Relaxed structures from a DFT study of Ir on Sb's site in Sb2Se3 (Pnma)

They can include metastable forms and reference structures, such as a clean host or a free molecule. Learned potentials proposed many of the starting structures, and made any amorphous part.

A periodic cell (IrSb23Se36), relaxed in r2SCAN+rVV10 with forces of up to 0.16 eV/Å left:
60
Lattice="0 0 -11.609 0 -11.9659 0 -12.0115 0 0" pbc="T T T"
Se -1.243 -10.949 -11.576
Sb -4.324 -8.968 -11.177
Sb -4.31 -4.965 -11.194
Sb -4.316 -0.963 -11.17
Se -10.406 -5.039 -11.122
Se -10.514 -9.047 -10.877
Se -10.511 -0.923 -10.917
Se -6.684 -4.987 -10.161
Se -6.702 -8.963 -10.13
Se -6.698 -1.002 -10.137
Ir -11.507 -10.979 -9.614
Sb -11.71 -7.003 -9.559
Sb -11.698 -2.947 -9.578
Se -3.495 -6.976 -9.395
Se -3.49 -2.978 -9.397
Se -3.577 -10.952 -9.35
Se -9.469 -10.98 -8.233
Se -9.517 -6.88 -8.091
Se -9.51 -3.112 -8.117
Se -0.458 -0.722 -7.985
Se -0.456 -9.27 -7.947
Sb -5.735 -10.936 -7.781
Sb -5.656 -6.951 -7.789
Sb -5.654 -2.95 -7.784
Se -0.761 -4.966 -7.127
Sb -10.248 -0.945 -6.473
Sb -10.259 -9.065 -6.444
Se -4.516 -8.948 -6.425
Se -4.468 -4.944 -6.447
Se -4.503 -0.945 -6.432
Sb -10.335 -5.011 -6.173
Se -7.638 -11.011 -5.205
Se -7.58 -7.001 -5.219
Sb -1.786 -6.955 -5.178
Se -7.566 -3.024 -5.228
Sb -1.873 -10.96 -5.061
Sb -1.768 -3.01 -5.132
Se -11.353 -10.997 -4.543
Se -11.352 -7.117 -4.408
Se -11.353 -2.881 -4.324
Sb -6.445 -9 -3.852
Sb -6.359 -5.01 -3.871
Sb -6.428 -1.022 -3.856
Se -2.464 -4.993 -3.482
Se -2.473 -9.074 -3.315
Se -2.497 -0.867 -3.284
Se -8.626 -8.979 -2.278
Se -8.544 -4.986 -2.314
Se -8.61 -1.006 -2.279
Sb -0.018 -4.999 -1.768
Sb -0.153 -0.94 -1.684
Sb -0.134 -9.033 -1.604
Se -5.399 -6.991 -1.554
Se -5.438 -10.97 -1.521
Se -5.406 -2.984 -1.541
Se -1.486 -6.957 -0.669
Se -1.468 -3.007 -0.698
Sb -7.812 -10.984 -0.466
Sb -7.795 -6.968 -0.487
Sb -7.802 -3.014 -0.481

A periodic cell (IrSb23Se36, charge +2), relaxed in r2SCAN+rVV10 with forces of up to 0.15 eV/Å left:
60
Lattice="0 0 -11.609 0 -11.9659 0 -12.0115 0 0" pbc="T T T"
Sb -4.186 -8.889 -11.266
Sb -4.183 -4.957 -11.233
Se -10.43 -5.323 -11.086
Sb -3.941 -0.991 -11.124
Se -11.643 -9.663 -10.676
Se -0.218 -0.846 -10.547
Se -6.548 -4.966 -10.104
Se -6.339 -0.926 -10.085
Se -6.476 -9.007 -10.05
Sb -0.157 -6.983 -9.916
Sb -0.115 -3.278 -9.745
Se -3.037 -10.942 -9.363
Se -3.408 -6.95 -9.374
Se -3.353 -2.998 -9.35
Ir -0.393 -11.073 -8.824
Se -9.993 -11.059 -8.279
Se -9.649 -7.072 -8.269
Se -9.697 -2.969 -8.337
Sb -5.297 -10.941 -7.761
Sb -5.575 -6.963 -7.789
Sb -5.563 -2.914 -7.777
Se -0.683 -9.12 -7.234
Se -0.745 -4.837 -7.161
Se -0.715 -0.873 -7.115
Sb -10.205 -5.064 -6.573
Sb -10.193 -8.963 -6.413
Se -4.427 -4.937 -6.426
Sb -10.188 -1.085 -6.449
Se -4.375 -8.878 -6.331
Se -4.339 -1.013 -6.315
Sb -1.78 -6.868 -5.385
Se -7.514 -11.009 -5.336
Sb -1.769 -10.936 -5.224
Se -7.534 -6.979 -5.201
Se -7.532 -3.037 -5.225
Sb -1.767 -3.079 -5.068
Se -11.291 -6.95 -4.603
Se -11.338 -10.912 -4.204
Se -11.308 -2.888 -4.198
Sb -6.411 -9.023 -3.882
Sb -6.29 -4.992 -3.911
Sb -6.387 -1.008 -3.893
Se -2.397 -8.824 -3.481
Se -2.404 -5.072 -3.435
Se -2.404 -0.902 -3.258
Sb -0.017 -8.768 -2.451
Se -8.526 -8.985 -2.192
Se -8.409 -4.963 -2.182
Se -8.503 -0.98 -2.211
Sb -0.006 -1.012 -2.237
Sb -11.99 -5.078 -1.848
Se -5.29 -10.945 -1.514
Se -5.273 -6.983 -1.484
Se -5.244 -2.956 -1.494
Se -1.273 -3.111 -0.75
Se -1.156 -10.444 -0.731
Se -1.492 -6.9 -0.687
Sb -7.624 -10.967 -0.417
Sb -7.67 -6.942 -0.408
Sb -7.591 -2.96 -0.411

A periodic cell (IrSb23Se36, charge +4), relaxed in r2SCAN+rVV10 with forces of up to 0.11 eV/Å left:
60
Lattice="0 0 -11.609 0 -11.9659 0 -12.0115 0 0" pbc="T T T"
Sb -4.197 -8.912 -11.312
Sb -4.189 -4.942 -11.245
Sb -4.072 -1.025 -11.227
Se -11.657 -9.737 -10.761
Se -10.728 -4.93 -10.795
Se -11.75 -0.894 -10.579
Se -6.476 -9.011 -10.079
Se -6.542 -4.965 -10.109
Se -6.402 -0.931 -10.09
Sb -0.271 -7.002 -9.74
Se -2.97 -10.994 -9.451
Se -3.391 -6.963 -9.425
Se -3.328 -2.985 -9.408
Sb -11.895 -3.089 -9.202
Ir -0.325 -11.174 -8.89
Se -9.932 -11.098 -8.259
Se -9.661 -7.102 -8.326
Se -9.524 -2.948 -8.108
Sb -5.197 -10.966 -7.829
Sb -5.553 -6.973 -7.774
Sb -5.5 -2.935 -7.825
Se -0.684 -9.181 -7.391
Se -0.686 -5.044 -7.243
Se -0.652 -0.916 -7.155
Sb -10.202 -9.028 -6.494
Sb -10.16 -5.203 -6.479
Se -4.414 -4.96 -6.412
Se -4.362 -8.898 -6.338
Se -4.335 -1.028 -6.323
Sb -10.151 -1.025 -6.246
Se -7.499 -10.996 -5.393
Se -7.539 -6.978 -5.272
Sb -1.848 -6.888 -5.305
Se -7.539 -3.035 -5.258
Sb -1.758 -10.913 -5.235
Sb -1.807 -3.045 -5.128
Se -11.348 -6.985 -4.553
Se -11.32 -10.892 -4.257
Se -11.331 -2.923 -4.27
Sb -6.445 -9.025 -3.902
Sb -6.362 -4.993 -3.919
Sb -6.416 -1.003 -3.918
Se -2.431 -8.877 -3.468
Se -2.421 -5.028 -3.44
Se -2.406 -0.906 -3.376
Sb -0.043 -8.73 -2.396
Sb -11.998 -0.982 -2.305
Se -8.549 -8.964 -2.201
Se -8.471 -4.977 -2.171
Se -8.537 -0.978 -2.237
Sb -0.083 -4.892 -1.762
Se -5.322 -10.953 -1.548
Se -5.313 -6.988 -1.467
Se -5.293 -2.944 -1.502
Se -1.169 -10.565 -0.777
Se -1.367 -2.869 -0.783
Se -1.455 -6.873 -0.682
Sb -7.664 -10.961 -0.438
Sb -7.686 -6.959 -0.382
Sb -7.662 -2.97 -0.43

A periodic cell (IrSb23Se36, charge +4, atomic moments summing to 1.4 μB), relaxed in r2SCAN+rVV10 with forces of up to 0.11 eV/Å left:
60
Lattice="0 0 -11.609 0 -11.9659 0 -12.0115 0 0" pbc="T T T"
Sb -4.192 -8.906 -11.292
Sb -4.189 -4.944 -11.239
Sb -4.085 -1.019 -11.232
Se -10.62 -5.046 -10.851
Se -11.62 -9.683 -10.722
Se -11.763 -0.857 -10.558
Se -6.478 -9.002 -10.069
Se -6.547 -4.96 -10.112
Se -6.414 -0.92 -10.091
Sb -0.242 -7.031 -9.784
Se -2.997 -10.979 -9.429
Se -3.399 -6.948 -9.408
Sb -11.959 -3.185 -9.354
Se -3.351 -2.975 -9.401
Ir -0.333 -11.149 -8.886
Se -9.661 -7.109 -8.313
Se -9.937 -11.083 -8.248
Se -9.592 -2.958 -8.181
Sb -5.235 -10.958 -7.804
Sb -5.567 -6.97 -7.781
Sb -5.526 -2.936 -7.812
Se -0.694 -9.157 -7.357
Se -0.697 -4.987 -7.201
Se -0.686 -0.918 -7.172
Sb -10.207 -9.013 -6.46
Sb -10.168 -5.184 -6.509
Se -4.415 -4.948 -6.426
Se -4.369 -8.885 -6.337
Sb -10.184 -1.051 -6.303
Se -4.341 -1.026 -6.325
Se -7.513 -10.992 -5.384
Se -7.537 -6.977 -5.254
Sb -1.819 -6.892 -5.308
Se -7.549 -3.033 -5.255
Sb -1.774 -10.934 -5.239
Sb -1.821 -3.074 -5.103
Se -11.322 -6.968 -4.553
Se -11.331 -10.906 -4.264
Se -11.341 -2.921 -4.251
Sb -6.421 -9.019 -3.915
Sb -6.331 -4.989 -3.938
Sb -6.417 -1.001 -3.934
Se -2.419 -8.881 -3.464
Se -2.417 -5.047 -3.418
Se -2.421 -0.895 -3.352
Sb -0.023 -8.754 -2.418
Sb 0 -1.023 -2.322
Se -8.53 -8.963 -2.204
Se -8.435 -4.965 -2.181
Se -8.528 -0.968 -2.225
Sb -0.039 -4.922 -1.742
Se -5.313 -10.948 -1.533
Se -5.3 -6.979 -1.48
Se -5.276 -2.937 -1.491
Se -1.152 -10.496 -0.726
Se -1.451 -6.888 -0.696
Se -1.344 -2.922 -0.735
Sb -7.66 -10.956 -0.433
Sb -7.674 -6.952 -0.395
Sb -7.651 -2.965 -0.423

A periodic cell (IrSb23Se36, charge -2), relaxed in r2SCAN+rVV10 with forces of up to 0.16 eV/Å left:
60
Lattice="0 0 -11.609 0 -11.9659 0 -12.0115 0 0" pbc="T T T"
Sb -4.396 -9.022 -11.303
Sb -4.401 -0.915 -11.306
Se -10.418 -8.578 -11.076
Sb -4.284 -4.964 -11.059
Se -10.494 -1.414 -11.083
Se -10.626 -5.02 -10.896
Ir -10.556 -10.983 -10.598
Se -6.723 -8.961 -10.104
Se -6.728 -0.991 -10.113
Se -6.675 -4.978 -10.025
Sb -11.85 -6.994 -9.589
Sb -11.916 -3.06 -9.644
Se -3.536 -10.956 -9.45
Se -3.496 -6.973 -9.33
Se -3.506 -2.961 -9.339
Se -9.395 -10.972 -8.407
Se -9.599 -6.962 -8.062
Se -9.631 -3.043 -8.131
Sb -5.643 -10.925 -7.782
Sb -5.636 -6.939 -7.761
Sb -5.641 -2.945 -7.745
Se -0.717 -9.057 -7.332
Se -0.714 -0.938 -7.329
Se -0.706 -4.982 -7.194
Sb -10.272 -0.946 -6.569
Sb -10.298 -9.052 -6.478
Se -4.477 -8.956 -6.386
Se -4.51 -4.932 -6.361
Se -4.48 -0.926 -6.375
Sb -10.29 -5.002 -6.199
Sb -1.702 -7.045 -5.406
Sb -1.703 -2.918 -5.375
Se -7.604 -10.994 -5.15
Sb -1.714 -10.97 -5.186
Se -7.579 -7.036 -5.152
Se -7.597 -2.985 -5.159
Se -11.295 -7.056 -4.437
Se -11.318 -2.945 -4.397
Se -11.326 -10.964 -4.222
Sb -6.479 -5.009 -3.78
Sb -6.44 -0.999 -3.76
Sb -6.438 -9.03 -3.735
Se -2.485 -4.997 -3.597
Se -2.45 -8.999 -3.421
Se -2.442 -0.963 -3.397
Se -8.634 -8.954 -2.204
Se -8.655 -4.98 -2.235
Se -8.631 -1.01 -2.191
Sb -0.153 -8.844 -1.998
Sb -0.096 -1.097 -2.045
Sb -0.415 -4.996 -1.94
Se -5.317 -10.953 -1.502
Se -5.405 -6.952 -1.534
Se -5.418 -3.008 -1.52
Se -1.603 -6.958 -0.608
Se -1.575 -3.008 -0.644
Se -0.614 -10.975 -0.375
Sb -7.793 -7.001 -0.425
Sb -7.806 -2.982 -0.412
Sb -8.198 -10.981 -0.21

A periodic cell (IrSb23Se36, charge -4), relaxed in r2SCAN+rVV10:
60
Lattice="0 0 -11.609 0 -11.9659 0 -12.0115 0 0" pbc="T T T"
Se -1.34 -11.012 -11.454
Se -10.425 -4.984 -11.286
Sb -4.117 -4.882 -11.216
Sb -4.31 -0.895 -11.154
Sb -4.236 -8.868 -11.133
Se -10.44 -9.141 -10.978
Se -10.475 -0.926 -10.956
Se -6.647 -4.958 -10.161
Se -6.688 -8.94 -10.088
Se -6.701 -0.969 -10.125
Sb -11.817 -6.965 -9.825
Sb -11.731 -3.061 -9.763
Ir -11.499 -11.004 -9.659
Se -3.515 -2.939 -9.35
Se -3.633 -10.921 -9.284
Se -3.568 -6.941 -9.305
Se -9.493 -11.076 -8.239
Se -9.475 -6.907 -8.162
Se -9.56 -3.151 -8.19
Se -0.585 -0.704 -8.217
Se -0.446 -9.25 -8.082
Sb -5.819 -6.907 -7.871
Sb -5.848 -10.919 -7.803
Sb -5.729 -2.945 -7.794
Se -0.73 -4.821 -7.086
Sb -10.241 -9.134 -6.584
Se -4.655 -8.919 -6.458
Se -4.527 -4.934 -6.49
Sb -10.748 -1.224 -6.406
Se -4.556 -0.933 -6.44
Sb -10.267 -5.151 -6.316
Sb -1.174 -2.647 -5.254
Se -7.654 -11.005 -5.162
Sb -1.846 -6.879 -5.215
Se -7.557 -3.022 -5.18
Sb -1.969 -10.879 -5.075
Se -7.582 -6.978 -5.13
Se -11.416 -10.999 -4.722
Se -11.383 -7.181 -4.563
Sb -6.374 -9.009 -3.864
Sb -6.275 -4.999 -3.863
Sb -6.364 -1.005 -3.882
Se -11.241 -3.186 -3.666
Se -2.593 -5.067 -3.528
Se -2.481 -8.983 -3.367
Se -2.404 -0.703 -3.247
Se -8.566 -8.949 -2.276
Se -8.449 -4.984 -2.279
Se -8.551 -0.984 -2.277
Sb -0.393 -5.05 -1.906
Sb -11.999 -0.609 -1.704
Sb -0.033 -9.403 -1.565
Se -5.404 -10.939 -1.504
Se -5.335 -6.964 -1.524
Se -5.353 -2.951 -1.487
Se -1.625 -3.132 -0.641
Sb -7.839 -10.944 -0.515
Sb -7.725 -6.929 -0.425
Sb -7.769 -3.032 -0.439
Se -1.599 -7.196 -0.335

A periodic cell (IrSb23Se36, charge -3, atomic moments summing to 0.6 μB), relaxed in r2SCAN+rVV10 with forces of up to 0.20 eV/Å left:
60
Lattice="0 0 -11.609 0 -11.9659 0 -12.0115 0 0" pbc="T T T"
Sb -4.379 -9.048 -11.336
Sb -4.369 -0.906 -11.326
Se -10.425 -8.576 -11.111
Sb -4.278 -4.98 -11.056
Se -10.489 -1.425 -11.113
Se -10.621 -5.024 -10.916
Ir -10.528 -10.989 -10.665
Se -6.713 -8.975 -10.116
Se -6.714 -0.978 -10.122
Se -6.676 -4.979 -10.023
Sb -11.831 -6.988 -9.593
Sb -11.916 -3.052 -9.636
Se -3.522 -10.956 -9.467
Se -3.49 -6.965 -9.327
Se -3.496 -2.968 -9.336
Se -9.469 -10.976 -8.418
Se -9.594 -6.967 -8.051
Se -9.634 -3.039 -8.117
Sb -5.645 -10.921 -7.805
Sb -5.643 -6.942 -7.778
Sb -5.643 -2.936 -7.769
Se -0.721 -9.05 -7.314
Se -0.713 -0.938 -7.318
Se -0.705 -4.979 -7.186
Sb -10.296 -9.099 -6.462
Sb -10.274 -0.92 -6.546
Se -4.476 -8.96 -6.402
Se -4.526 -4.931 -6.37
Se -4.479 -0.919 -6.397
Sb -10.3 -5.009 -6.187
Sb -1.707 -7.034 -5.386
Sb -1.707 -2.922 -5.34
Se -7.592 -10.988 -5.152
Sb -1.722 -10.972 -5.194
Se -7.581 -2.978 -5.157
Se -7.566 -7.04 -5.148
Se -11.323 -7.053 -4.378
Se -11.335 -2.957 -4.345
Se -11.337 -10.959 -4.216
Sb -6.457 -5.009 -3.777
Sb -6.425 -0.995 -3.762
Sb -6.423 -9.032 -3.725
Se -2.524 -4.989 -3.57
Se -2.47 -8.991 -3.437
Se -2.455 -0.965 -3.406
Se -8.623 -8.952 -2.213
Se -8.645 -4.979 -2.238
Se -8.618 -1.013 -2.207
Sb -0.187 -8.875 -1.981
Sb -0.121 -1.062 -1.985
Sb -0.42 -4.992 -1.935
Se -5.162 -10.956 -1.551
Se -5.399 -6.946 -1.538
Se -5.405 -3.011 -1.533
Se -1.616 -6.952 -0.608
Se -1.588 -2.996 -0.63
Sb -7.799 -7.006 -0.424
Sb -7.796 -2.971 -0.426
Se -0.741 -10.978 -0.302
Sb -8.19 -10.986 -0.216

A periodic cell (IrSb23Se36, charge -1, atomic moments summing to 0.8 μB), relaxed in r2SCAN+rVV10:
60
Lattice="0 0 -11.609 0 -11.9659 0 -12.0115 0 0" pbc="T T T"
Sb -4.38 -9.034 -11.258
Sb -4.385 -0.927 -11.25
Se -10.369 -8.564 -11.058
Sb -4.284 -4.964 -11.088
Se -10.456 -1.367 -11.064
Se -10.646 -5.013 -10.894
Ir -10.546 -10.909 -10.617
Se -6.717 -8.946 -10.095
Se -6.728 -1.003 -10.097
Se -6.671 -4.978 -10.044
Sb -11.917 -3.023 -9.66
Sb -11.926 -6.982 -9.626
Se -3.519 -10.959 -9.41
Se -3.505 -6.98 -9.34
Se -3.515 -2.96 -9.34
Se -9.482 -11.003 -8.413
Se -9.634 -6.992 -8.125
Se -9.642 -3.06 -8.127
Sb -5.656 -10.924 -7.779
Sb -5.635 -6.935 -7.742
Sb -5.647 -2.955 -7.729
Se -0.738 -9.043 -7.323
Se -0.726 -0.939 -7.314
Se -0.739 -4.998 -7.209
Sb -10.305 -9.06 -6.5
Sb -10.308 -1.021 -6.475
Se -4.479 -8.95 -6.381
Se -4.49 -0.932 -6.372
Sb -10.313 -5.016 -6.258
Se -4.499 -4.934 -6.348
Sb -1.71 -7.035 -5.393
Sb -1.724 -2.903 -5.352
Se -7.618 -10.997 -5.167
Sb -1.723 -10.986 -5.243
Se -7.6 -7.036 -5.154
Se -7.608 -2.989 -5.16
Se -11.311 -7.042 -4.381
Se -11.285 -2.965 -4.432
Se -11.339 -10.954 -4.247
Sb -6.438 -9.024 -3.779
Sb -6.48 -5.013 -3.771
Sb -6.437 -1.002 -3.788
Se -2.456 -4.972 -3.578
Se -2.454 -9.029 -3.418
Se -2.402 -0.956 -3.381
Se -8.608 -8.965 -2.198
Se -8.667 -4.98 -2.237
Se -8.615 -0.996 -2.189
Sb -0.176 -8.874 -2.085
Sb -0.067 -1.117 -2.002
Sb -0.379 -4.992 -1.917
Se -5.384 -10.957 -1.469
Se -5.383 -6.958 -1.535
Se -5.412 -2.995 -1.512
Se -1.579 -6.964 -0.632
Se -1.555 -2.985 -0.623
Sb -7.763 -6.966 -0.434
Sb -7.797 -2.993 -0.409
Sb -8.069 -10.968 -0.277
Se -0.6 -10.974 -0.345

A periodic cell (IrSb23Se36, charge +1, atomic moments summing to 0.7 μB), relaxed in r2SCAN+rVV10 with forces of up to 0.20 eV/Å left:
60
Lattice="0 0 -11.609 0 -11.9659 0 -12.0115 0 0" pbc="T T T"
Se -1.237 -10.953 -11.574
Sb -4.334 -8.97 -11.178
Sb -4.31 -4.969 -11.182
Sb -4.318 -0.971 -11.171
Se -10.426 -5.046 -11.101
Se -10.498 -9.051 -10.887
Se -10.519 -0.947 -10.917
Se -6.685 -4.986 -10.154
Se -6.706 -8.962 -10.125
Se -6.696 -1 -10.135
Ir -11.498 -10.973 -9.648
Sb -11.718 -2.956 -9.555
Sb -11.665 -6.997 -9.538
Se -3.565 -10.954 -9.361
Se -3.492 -6.978 -9.394
Se -3.49 -2.981 -9.396
Se -9.456 -10.988 -8.247
Se -9.489 -6.895 -8.069
Se -9.517 -3.119 -8.114
Se -0.438 -9.297 -7.973
Se -0.469 -0.714 -8.001
Sb -5.713 -10.936 -7.768
Sb -5.646 -6.952 -7.784
Sb -5.649 -2.949 -7.778
Se -0.755 -4.966 -7.151
Sb -10.256 -0.949 -6.494
Sb -10.246 -9.085 -6.431
Se -4.497 -8.949 -6.42
Se -4.471 -4.944 -6.432
Se -4.485 -0.948 -6.426
Sb -10.338 -5.016 -6.162
Se -7.644 -11.005 -5.213
Se -7.591 -7.001 -5.216
Sb -1.795 -6.974 -5.162
Se -7.583 -3.012 -5.233
Sb -1.771 -3.037 -5.122
Sb -1.885 -10.964 -5.04
Se -11.361 -11.007 -4.525
Se -11.349 -7.126 -4.417
Se -11.352 -2.892 -4.312
Sb -6.399 -5.003 -3.871
Sb -6.441 -1.019 -3.854
Sb -6.46 -8.997 -3.841
Se -2.466 -5.019 -3.469
Se -2.494 -9.069 -3.298
Se -2.51 -0.872 -3.27
Se -8.633 -8.978 -2.271
Se -8.575 -4.981 -2.299
Se -8.613 -0.999 -2.274
Sb -0.029 -5.011 -1.758
Sb -0.175 -0.967 -1.701
Sb -0.17 -9.025 -1.602
Se -5.396 -6.99 -1.569
Se -5.436 -10.968 -1.528
Se -5.404 -2.98 -1.549
Se -1.475 -3.027 -0.69
Se -1.478 -6.955 -0.608
Sb -7.805 -10.98 -0.467
Sb -7.778 -6.964 -0.488
Sb -7.787 -2.999 -0.476

A periodic cell (IrSb23Se36, charge +3, atomic moments summing to 0.7 μB), relaxed in r2SCAN+rVV10 with forces of up to 0.14 eV/Å left:
60
Lattice="0 0 -11.609 0 -11.9659 0 -12.0115 0 0" pbc="T T T"
Sb -4.18 -8.903 -11.289
Sb -4.172 -4.949 -11.222
Sb -4.085 -1.015 -11.221
Se -10.505 -5.154 -10.954
Se -11.624 -9.677 -10.713
Se -11.744 -0.833 -10.524
Se -6.467 -9.006 -10.07
Se -6.542 -4.959 -10.106
Se -6.422 -0.918 -10.092
Sb -0.187 -7.009 -9.84
Sb -0.042 -3.261 -9.581
Se -2.988 -10.964 -9.419
Se -3.4 -6.954 -9.4
Se -3.363 -2.967 -9.386
Ir -0.334 -11.123 -8.869
Se -9.66 -7.088 -8.273
Se -9.662 -2.981 -8.255
Se -9.938 -11.055 -8.236
Sb -5.221 -10.945 -7.8
Sb -5.571 -6.968 -7.796
Sb -5.539 -2.923 -7.799
Se -0.696 -9.152 -7.3
Se -0.737 -4.92 -7.165
Se -0.704 -0.903 -7.145
Sb -10.209 -5.11 -6.528
Sb -10.215 -8.989 -6.421
Se -4.426 -4.943 -6.43
Sb -10.199 -1.085 -6.37
Se -4.37 -8.877 -6.335
Se -4.346 -1.018 -6.313
Se -7.512 -10.993 -5.373
Sb -1.791 -10.947 -5.258
Sb -1.814 -6.873 -5.316
Se -7.536 -6.978 -5.24
Se -7.55 -3.036 -5.249
Sb -1.8 -3.079 -5.09
Se -11.323 -6.964 -4.543
Se -11.35 -10.914 -4.246
Se -11.328 -2.912 -4.238
Sb -6.418 -9.021 -3.904
Sb -6.326 -4.994 -3.936
Sb -6.42 -1.001 -3.918
Se -2.411 -8.864 -3.466
Se -2.424 -5.045 -3.415
Se -2.416 -0.916 -3.311
Sb -0.02 -8.785 -2.447
Sb -0.004 -0.995 -2.3
Se -8.532 -8.962 -2.21
Se -8.427 -4.964 -2.177
Se -8.535 -0.976 -2.218
Sb -0.015 -4.965 -1.768
Se -5.328 -10.948 -1.525
Se -5.285 -6.979 -1.475
Se -5.271 -2.935 -1.482
Se -1.149 -10.522 -0.724
Se -1.45 -6.881 -0.685
Se -1.302 -2.979 -0.684
Sb -7.676 -10.958 -0.434
Sb -7.665 -6.954 -0.396
Sb -7.638 -2.965 -0.408

A periodic cell (IrSb23Se36), relaxed in r2SCAN+rVV10 with forces of up to 0.17 eV/Å left:
60
Lattice="0 0 -11.609 0 -11.9659 0 -12.0115 0 0" pbc="T T T"
Sb -4.176 -8.992 -11.328
Sb -4.184 -0.962 -11.298
Sb -4.306 -4.968 -11.154
Se -10.449 -9.022 -10.963
Se -10.496 -5.022 -10.964
Se -10.475 -1.04 -10.954
Se -6.707 -9.204 -10.458
Se -6.705 -0.751 -10.431
Se -6.663 -5.002 -10.064
Sb -11.656 -11.001 -9.602
Sb -11.675 -7.027 -9.642
Sb -11.699 -3.019 -9.625
Se -3.466 -10.953 -9.442
Se -3.558 -7.052 -9.397
Se -3.585 -2.921 -9.378
Se -9.499 -10.979 -8.033
Se -9.52 -6.991 -8.048
Se -9.534 -3.007 -8.047
Sb -5.616 -10.945 -7.823
Sb -5.68 -6.989 -7.799
Sb -5.718 -2.961 -7.765
Se -0.646 -8.975 -7.273
Se -0.66 -4.986 -7.275
Se -0.649 -0.989 -7.279
Se -4.561 -4.966 -6.478
Se -4.461 -0.965 -6.473
Se -4.453 -8.957 -6.448
Sb -10.267 -8.983 -6.235
Sb -10.28 -5.002 -6.244
Sb -10.271 -1.017 -6.232
Sb -1.732 -10.948 -5.362
Sb -1.758 -6.965 -5.351
Sb -1.757 -2.969 -5.35
Se -7.507 -10.997 -5.164
Se -7.607 -7.078 -5.076
Se -7.602 -2.921 -5.099
Se -11.367 -10.969 -4.3
Se -11.389 -6.968 -4.309
Se -11.381 -2.999 -4.318
Sb -6.324 -9.022 -3.792
Sb -6.321 -0.991 -3.794
Sb -6.492 -5.004 -3.738
Se -2.483 -8.963 -3.535
Se -2.529 -4.968 -3.547
Se -2.486 -0.975 -3.535
Se -8.632 -4.963 -2.238
Se -8.368 -9.252 -2.023
Sb -0.303 -8.931 -1.991
Sb -0.354 -4.951 -1.975
Sb -0.312 -0.97 -1.974
Se -8.371 -0.742 -2.009
Se -5.312 -10.977 -1.497
Se -5.389 -6.939 -1.514
Se -5.388 -3.03 -1.491
Se -1.488 -10.922 -0.633
Se -1.531 -6.948 -0.632
Se -1.547 -2.941 -0.627
Ir -7.453 -10.975 -0.451
Sb -7.766 -7.063 -0.419
Sb -7.767 -2.926 -0.407

A periodic cell (IrSb23Se36, charge +2), relaxed in r2SCAN+rVV10:
60
Lattice="0 0 -11.609 0 -11.9659 0 -12.0115 0 0" pbc="T T T"
Sb -4.173 -8.936 -11.272
Sb -4.187 -0.931 -11.328
Sb -4.288 -4.94 -11.123
Se -10.416 -9.103 -11.014
Se -10.455 -5.089 -11.002
Se -10.473 -1.088 -10.99
Se -6.756 -9.122 -10.491
Se -6.733 -0.677 -10.458
Se -6.724 -5.008 -10.136
Sb -11.615 -7.085 -9.67
Sb -11.653 -3.068 -9.65
Sb -11.626 -11.039 -9.629
Se -3.504 -10.912 -9.419
Se -3.652 -2.919 -9.371
Se -3.602 -7.01 -9.349
Se -9.509 -3.044 -8.051
Se -9.494 -11.024 -8.034
Se -9.489 -7.047 -8.045
Sb -5.66 -10.913 -7.873
Sb -5.752 -6.96 -7.747
Sb -5.794 -2.942 -7.735
Se -0.655 -9.018 -7.29
Se -0.658 -5.042 -7.318
Se -0.657 -1.044 -7.307
Se -4.503 -8.943 -6.469
Se -4.574 -4.931 -6.481
Se -4.513 -0.924 -6.522
Sb -10.29 -5.049 -6.269
Sb -10.293 -1.058 -6.251
Sb -10.289 -9.028 -6.243
Sb -1.737 -10.998 -5.377
Sb -1.751 -7.01 -5.371
Sb -1.743 -3.027 -5.375
Se -7.592 -2.902 -5.079
Se -7.606 -10.933 -5.026
Se -7.583 -6.996 -5.047
Se -11.388 -11.018 -4.298
Se -11.395 -7.019 -4.312
Se -11.384 -3.045 -4.321
Sb -6.25 -8.958 -3.812
Sb -6.363 -4.955 -3.802
Sb -6.305 -0.937 -3.814
Se -2.511 -9.003 -3.563
Se -2.538 -5.015 -3.566
Se -2.527 -1.034 -3.568
Se -8.547 -4.892 -2.257
Se -8.338 -9.192 -2.071
Sb -0.352 -8.996 -1.999
Sb -0.385 -5.011 -1.979
Sb -0.373 -1.036 -1.989
Se -8.348 -0.696 -1.997
Se -5.293 -6.913 -1.596
Se -5.299 -10.919 -1.512
Se -5.31 -2.971 -1.514
Se -1.536 -10.981 -0.627
Se -1.541 -7.003 -0.604
Se -1.568 -3.01 -0.599
Ir -7.459 -10.884 -0.48
Sb -7.653 -6.924 -0.526
Sb -7.682 -2.895 -0.448
